With PBEsol, we obtain for C (space group Fd-3m) a Hill shear modulus of 513.2 GPa, a VRH-averaged elastic modulus E of 1105 GPa, an elastic stiffness c11 of 1021 GPa, an elastic stiffness c12 of 142.5 GPa and an elastic stiffness c44 of 569.6 GPa. Experiment gives it a shear modulus of 534 GPa, a Young's modulus of 1140 GPa (single crystal, GHz ultrasonic interferometry), a C11 of 1076 GPa (diamond, single crystal, 298 K, adiabatic), a C12 of 127 GPa (diamond, single crystal, natural isotopic composition, 1.1% 13C, Brillouin scattering) and a C44 of 574 GPa (diamond, single crystal, 300 K, inelastic X-ray scattering).
With PET-OMat-S (machine-learned potential), we obtain for SrCaAsBr (space group Pmm2, no. 25) (constrained to the SrCaAsI lattice) a Hill shear modulus of 4.59 GPa, a VRH-averaged elastic modulus E of 12.34 GPa, a Poisson's ratio (Voigt–Reuss–Hill average) of 0.345, a polycrystalline longitudinal elastic wave velocity v$_l$ of 2.741 km/s, a v$_t$ (polycrystal) of 1.333 km/s and an elastic-constant Debye temperature T$_D$ of 125.0 K.
With PET-OMat-S (machine-learned potential), we obtain for the Ce-Sn compound CeSn$_3$ (space group Pm$\bar{3}$m, no. 221) a Hill shear modulus of 29.37 GPa, a VRH-averaged elastic modulus E of 75.53 GPa, an elastic stiffness c11 of 83.03 GPa, an elastic stiffness c12 of 46.57 GPa, an elastic stiffness c44 of 40.45 GPa and a Poisson's ratio (Voigt–Reuss–Hill average) of 0.286. Experiment gives it a Young's modulus of 69 GPa (nanoindentation) and a C11 of 81 GPa.
Calculations on the Nb-Al-In compound Nb$_6$AlIn (space group Pm$\bar{3}$, no. 200) with PET-OMat-S (machine-learned potential) yield a Hill shear modulus of 18.79 GPa, a VRH-averaged elastic modulus E of 53.98 GPa, an elastic stiffness c11 of 192.1 GPa, an elastic stiffness c12 of 116.2 GPa, an elastic stiffness c44 of 11.24 GPa and a Poisson's ratio (Voigt–Reuss–Hill average) of 0.436.
Calculations on vacancy-ordered double perovskite cesium hexaiodoplatinate(IV) with MACE-MPA-0 (machine-learned potential) yield a Hill shear modulus of 3.67 GPa, a VRH-averaged elastic modulus E of 9.66 GPa, an elastic stiffness c11 of 12.34 GPa, an elastic stiffness c12 of 7.01 GPa and an elastic stiffness c44 of 4.55 GPa.
With PET-OMAD-S (machine-learned potential), we obtain for KNaAl2Te4 (space group I422) a Hill shear modulus of 13.82 GPa, a VRH-averaged elastic modulus E of 34.19 GPa, an elastic stiffness c11 of 33.25 GPa, an elastic stiffness c12 of 17.27 GPa, an elastic stiffness c13 of 7.74 GPa and an elastic stiffness c33 of 66.53 GPa.
Calculations on Sr$_2$ZnP$_2$ (strontium zinc phosphide) (space group Ibam, no. 72) with PET-OMat-S (machine-learned potential) yield a Hill shear modulus of 25.48 GPa and a VRH-averaged elastic modulus E of 65.03 GPa.
Calculations on NaLiLu2O4 (space group I-4m2) with MACE-MPA-0 (machine-learned potential) yield a Hill shear modulus of 65.63 GPa, a VRH-averaged elastic modulus E of 163.3 GPa, an elastic stiffness c11 of 239.2 GPa, an elastic stiffness c12 of 117.8 GPa, an elastic stiffness c13 of 66.71 GPa and an elastic stiffness c33 of 100.6 GPa.
Calculations on strontium aluminum niobate (Sr$_2$AlNbO$_6$) (space group P4/mmm, no. 123) with MACE-MPA-0 (machine-learned potential) yield a Hill shear modulus of 97.30 GPa, a VRH-averaged elastic modulus E of 242.3 GPa, a Poisson's ratio (Voigt–Reuss–Hill average) of 0.245, a polycrystalline longitudinal elastic wave velocity v$_l$ of 7.453 km/s, a v$_t$ (polycrystal) of 4.332 km/s and an elastic-constant Debye temperature T$_D$ of 616.1 K.
With SevenNet-0 (machine-learned potential), we obtain for TiMoC (titanium molybdenum carbide) (space group R3m, no. 160) a Hill shear modulus of 82.04 GPa, a VRH-averaged elastic modulus E of 212.5 GPa, an elastic stiffness c11 of 297.9 GPa, an elastic stiffness c12 of 111.6 GPa, an elastic stiffness c13 of 116.2 GPa and an elastic stiffness c33 of 270.9 GPa.
Calculations on VPt$_2$Si$_3$ (vanadium platinum silicide) (space group Pmc2$_1$, no. 26) with PET-OMat-S (machine-learned potential) yield a Hill shear modulus of 79.45 GPa, a VRH-averaged elastic modulus E of 206.0 GPa, a Poisson's ratio (Voigt–Reuss–Hill average) of 0.296, a polycrystalline longitudinal elastic wave velocity v$_l$ of 5.240 km/s, a v$_t$ (polycrystal) of 2.819 km/s and an elastic-constant Debye temperature T$_D$ of 383.9 K.
With PET-OMat-S (machine-learned potential), we obtain for Co4HfVSi4 (space group Cmmm) a Hill shear modulus of 84.66 GPa, a VRH-averaged elastic modulus E of 220.0 GPa, a Poisson's ratio (Voigt–Reuss–Hill average) of 0.299, a polycrystalline longitudinal elastic wave velocity v$_l$ of 6.319 km/s, a v$_t$ (polycrystal) of 3.381 km/s and an elastic-constant Debye temperature T$_D$ of 478.8 K.
With MACE-MPA-0 (machine-learned potential), we obtain for the Ru-Co-Ir compound RuCoIr (space group P3m1, no. 156) (remark: not the ground state) a Hill shear modulus of 167.8 GPa, a VRH-averaged elastic modulus E of 421.2 GPa, an elastic stiffness c11 of 583.7 GPa, an elastic stiffness c12 of 199.3 GPa, an elastic stiffness c13 of 137.1 GPa and an elastic stiffness c33 of 488.4 GPa.
With GFN1-xTB (tight binding), we obtain for SnSi$_5$ (tin silicide) (space group P3m1, no. 156) (constrained to the GeSi$_5$ lattice) a Hill shear modulus of 32.81 GPa, a VRH-averaged elastic modulus E of 88.75 GPa, an elastic stiffness c11 of 148.1 GPa, an elastic stiffness c12 of 78.68 GPa, an elastic stiffness c13 of 67.73 GPa and an elastic stiffness c33 of 177.9 GPa.
With GFN1-xTB (tight binding), we obtain for Ti$_4$CN$_3$ (space group Pm$\bar{3}$m, no. 221) (at 7.5 GPa) a Hill shear modulus of 126.7 GPa, a VRH-averaged elastic modulus E of 329.4 GPa, an elastic stiffness c11 of 451.4 GPa, an elastic stiffness c12 of 185.9 GPa, an elastic stiffness c44 of 122.8 GPa and a Poisson's ratio (Voigt–Reuss–Hill average) of 0.300.
With PBEsol, we obtain for SiSn (space group P-6m2) a Hill shear modulus of 35.68 GPa, a VRH-averaged elastic modulus E of 89.85 GPa, an elastic stiffness c11 of 119.8 GPa, an elastic stiffness c12 of 40.33 GPa, an elastic stiffness c13 of 25.81 GPa and an elastic stiffness c33 of 135.9 GPa.